First-principles data

SrSc2ZrO6 (R32); rigid-ion Morse (force field) (remark: without LO-TO splitting); highest zone-center phonon 843 cm⁻¹
Cu4HfSnO8 (P2/m); SevenNet-l3i5 (machine-learned potential) (remark: without LO-TO splitting); highest zone-center phonon 678 cm⁻¹
tin zinc oxide (Sn5ZnO6) (Cm); MACE-MPA-0 (machine-learned potential) (remark: without LO-TO splitting); highest zone-center phonon 473 cm⁻¹
Zn2STe (P-4m2); Stillinger-Weber (force field) (remark: without LO-TO splitting); highest zone-center phonon 423 cm⁻¹
tetradymite-type Sb2SeTe2 (R-3m), +1.6% biaxial strain in the (0001) plane, other dimensions held; PET-OMAD-S+D3(BJ) (machine-learned potential) (remark: without LO-TO splitting); highest zone-center phonon 168 cm⁻¹; vs measured: unstrained Sb2SeTe2 (rhombohedral tetradymite-type, R-3m): highest zone-centre phonon 168 cm⁻¹ (300 K, polarised micro-Raman)
thallium lithium iron fluoride (Tl2LiFeF6) (P-3m1); DFT (PBE) (remark: without LO-TO splitting); highest zone-center phonon 542 cm⁻¹
Pb8Cd2S5Te5 (Cm); SevenNet-0 (machine-learned potential) (remark: without LO-TO splitting); highest zone-center phonon 207 cm⁻¹
CeNi4Cd (F-43m), +1.5% uniaxial strain along [001], other dimensions held; PET-OMat-S (machine-learned potential) (remark: without LO-TO splitting); highest zone-center phonon 278 cm⁻¹
cadmium mercury selenide (CdHg3Se4) (P-43m), (001) plane strained biaxially by -1.5%; Stillinger-Weber (force field) (remark: without LO-TO splitting); highest zone-center phonon 236 cm⁻¹
zirconium niobium silicide (ZrNbSi2) (Pmmm), 7.5 GPa; PET-OMAD-S (machine-learned potential) (remark: without LO-TO splitting); highest zone-center phonon 420 cm⁻¹
WC-type MoN, (10-10) plane strained biaxially by -1%; DFT (PBEsol) (remark: without LO-TO splitting); highest zone-center phonon 528 cm⁻¹
potassium sulfide (K2S3) (Cmc2_1); r²SCAN+D3(BJ)-ATM (remark: without LO-TO splitting); highest zone-center phonon 464 cm⁻¹
B6P (R-3m), 1.5 GPa; DFT (r2SCAN) (remark: without LO-TO splitting); highest zone-center phonon 1074 cm⁻¹
h-BN (P6_3/mmc), sheared by +1.12% between the [1-100] and [11-20] axes; GFN1-xTB (tight binding) (remark: without LO-TO splitting); highest zone-center phonon 1262 cm⁻¹; vs measured: unstrained BN (hexagonal, AA' stacking, P63/mmc): highest zone-centre phonon 1366 cm⁻¹ (Raman spectroscopy)
double perovskite Ba2YNbO6, +1.5% strain along [111], no Poisson relaxation; DFT (PBE) (remark: without LO-TO splitting); highest zone-center phonon 760 cm⁻¹; vs measured: unstrained Ba2YNbO6 (Fm-3m): highest zone-centre phonon 806 cm⁻¹ (powder, Raman)
half-Heusler MgCuBi (F-43m), +1.5% biaxial strain in the (110) plane; DFT (PBEsol) (remark: without LO-TO splitting); highest zone-center phonon 195 cm⁻¹
wurtzite AlSb, biaxially strained by +2.25% in the (0001) plane, cell otherwise fixed; DFT (LDA) (remark: without LO-TO splitting); highest zone-center phonon 311 cm⁻¹; vs measured: unstrained AlSb (F-43m): highest zone-centre phonon 319 cm⁻¹ (infrared reststrahlen reflectivity)
hafnium zirconium nitride (Hf4Zr3N7) (R-3m); PET-OMAD-S (machine-learned potential) (remark: without LO-TO splitting); highest zone-center phonon 566 cm⁻¹
HfCrC2 (P4/mmm); MACE-MPA-0 (machine-learned potential) (remark: not the ground state; without LO-TO splitting); highest zone-center phonon 661 cm⁻¹
L12 La3In, (110) plane strained biaxially by -2%; DFT (PBE) (remark: without LO-TO splitting); highest zone-center phonon 107 cm⁻¹
Ag2CoSn intermetallic (P4/nmm); PET-OMat-S (machine-learned potential) (remark: without LO-TO splitting); highest zone-center phonon 214 cm⁻¹
rocksalt YBi (Fm-3m); DFT (PBEsol) (remark: without LO-TO splitting); highest zone-center phonon 147 cm⁻¹
1T-SnSe2 (P-3m1), (0001) plane strained biaxially by +3%; PBE+D3(BJ) (remark: without LO-TO splitting); highest zone-center phonon 224 cm⁻¹
tin silicide (Sn3Si5) (P-43m); GFN1-xTB (tight binding) (remark: without LO-TO splitting); highest zone-center phonon 437 cm⁻¹
MnCoSn2 intermetallic (P6/mmm); MACE-MPA-0 (machine-learned potential) (remark: without LO-TO splitting); highest zone-center phonon 249 cm⁻¹
Co6FeNi7 intermetallic (P4/mmm); PET-OMat-S (machine-learned potential) (remark: without LO-TO splitting); highest zone-center phonon 242 cm⁻¹
In3NPAs (P3m1); PET-MAD-S 1.6 (machine-learned potential) (remark: without LO-TO splitting); highest zone-center phonon 513 cm⁻¹
cadmium mercury zinc telluride (CdHg3Zn2Te6) (P3m1); SevenNet-l3i5 (machine-learned potential) (remark: without LO-TO splitting); highest zone-center phonon 154 cm⁻¹
cadmium zinc telluride (CdZnTe2) (R3m), (0001) plane strained biaxially by -0.75%; DFT (PBEsol) (remark: without LO-TO splitting); highest zone-center phonon 182 cm⁻¹
Ti3VC2N2 (R-3m); PET-OMAD-S (machine-learned potential) (remark: without LO-TO splitting); highest zone-center phonon 710 cm⁻¹
CuAu-ordered GaAlAs2, (001) plane strained biaxially by -2%; DFT (PBE) (remark: without LO-TO splitting); highest zone-center phonon 370 cm⁻¹
MgBr2 (P42/mnm); PBEsol+D3(BJ)-ATM (remark: without LO-TO splitting); highest zone-center phonon 285 cm⁻¹